Calculated properties

## YGa2AlN4 (#25)
GGA-PBEsol results
E_f: -0.93 eV per atom

## CaSn3Se4 (#65)
r2SCAN meta-GGA results
E_f: -0.86 eV per atom

## Nb2RuAl3 (R-3m)
r2SCAN meta-GGA results
E_f: -0.52 eV per atom

## Ca2IrNi (#160)
vdW-DF2 results
E_f: -0.48 eV per atom

## AgCu (Pm-3m)
rSCAN results
E_f: 0.12 eV per atom

## GaPOS3 (#1)
r2SCAN+D3(BJ) results
remark: doubtful: it includes the strain energy of another functional's geometry
E_f: -0.97 eV per atom

## D0c Pt3Al
optB86b-vdW results
E_f: -0.70 eV per atom
measured: Pt3Al (P4/mbm): formation enthalpy -280 kJ/mol, or -0.7255 eV/atom (quoted from the de Boer 1988 and Pretorius 1991 compilations)

## ZrAgInAl (#47)
MS-B86bl results
E_f: -0.35 eV per atom

## ZnSc2Hf (P4/mmm)
r2SCAN meta-GGA results
E_f: -0.19 eV per atom

## KSrBi (#216)
r2SCAN meta-GGA results
E_f: -0.82 eV per atom

## Au2As (Immm)
HSE06 hybrid DFT results
remark: doubtful: it includes the strain energy of another functional's geometry
E_f: 0.21 eV per atom

## SiSTe (R-3m)
rev-vdW-DF2 results
remark: doubtful: it includes the strain energy of another functional's geometry
E_f: -0.17 eV per atom